Calculated properties

- Ga₃As₂Bi(100) surface in #119, film 6.3 angstroms in thickness: PBE work function 4.4 eV
- Ir₂Pd(100) surface in #139, film 6.9 angstroms in thickness: PBE work function 4.8 eV
- B2 VMn(110) surface, film 11.9 angstroms in thickness: PBEsol (remark: doubtful) work function 4.9 eV
- α-nickel(II) sulfide(101̄0) surface, film 9.0 angstroms in thickness: PBE work function 5.4 eV
- CoCu(100) surface in #12, film 14.4 angstroms in thickness: PBE work function 4.9 eV
- ε-nickel nitride(112̄0) surface, film 9.2 angstroms in thickness: PBE work function 4.5 eV
- LuAuGe(112̄0) surface in #186, film 4.4 angstroms in thickness: r2SCAN work function 4.2 eV
- W2MoSi6 in C222, (001) surface, 19.8 Å film: RPBE work function 4.0 eV
- TaVP₂(100) surface in #44, film 8.1 angstroms in thickness: vdW-DF work function 4.6 eV
- HfMoN₂(112̄0) surface in #187, film 5.9 angstroms in thickness: PBE work function 4.0 eV
- Ti₂NO(112̄0) surface in #166, film 9.0 angstroms in thickness: PBEsol work function 3.1 eV
- Ni, (111) film, about 10 Å thick, with Ag for the outermost Ni: PBE work function 4.8 eV
- ReRu(101̄0) surface in #166, film 3.9 angstroms in thickness: vdW-DF-C09 work function 4.6 eV
- MnTe in Fm-3m, (110) surface, 7.9 Å film: PBEsol (remark: not the ground state) work function 4.3 eV [experimental value: MnTe (P63mc): work function = 4.2 eV (film, UPS)]
- FeCoPt(100) surface in #44, film 6.6 angstroms in thickness: PBEsol work function 4.6 eV
- LiAg₂(0001) surface in #164, film 6.8 angstroms in thickness: PBEsol work function 4.3 eV
- boron phosphide (BP), (101̄0)-oriented slab, t ≈ 8 Å, outermost B atoms replaced with Al: PBE work function 4.1 eV
- Ag2CuSn in P21/m, (010) surface, 4.6 Å film: rev-vdW-DF2 work function 4.5 eV
- NaOH, P substituting for O in a sheet, 25% P: HSE06 (remark: doubtful) work function 4.6 eV
- WMo2 in Fmmm, (001) surface, 6.6 Å film: PBEsol work function 4.8 eV
- TiNbCN in P3m1, (11-20) surface, 4.4 Å film: PBEsol work function 3.8 eV
- SnCuO2 in P4mm, sheet, 2 layers: LDA (remark: doubtful) work function 5.1 eV
- indium (In), (001)-oriented slab, t ≈ 12 Å, outermost In atoms replaced with Ti: PBE work function 3.8 eV
- TiIrO4 in Cmmm, (100) surface, 12.8 Å film: PBEsol work function 5.9 eV
- Sn3H, sheet, with F for the outermost H: HSE06+D3(BJ) work function 7.3 eV
- tetragonal diplatinum silicide(101) surface, film 9.9 angstroms in thickness: PBE work function 4.9 eV [experimental value: Pt2Si (I4/mmm): work function = 5.17 eV (photoemission in ultrahigh vacuum)]
- NiCu3 in Pmmm, (110) surface, 6.2 Å film: PBE work function 4.8 eV
- C40 tantalum digermanide(0001) surface, film 9.0 angstroms in thickness: AM05 work function 4.2 eV
- frohbergite (iron ditelluride), (001)-oriented surface, film 7.7 angstroms in thickness: PBEsol work function 4.6 eV
- Mo₆C₅(110) surface in #12, film 13.2 angstroms in thickness: PBEsol work function 4.0 eV
- Bi2Te3-type indium(III) telluride, 2D sheet, 1-layer: r²SCAN+D3(BJ) work function 5.6 eV
- ordered W₀.₅Mo₀.₅Si₂(101) surface in #123, film 5.9 angstroms in thickness: PW91 work function 5.0 eV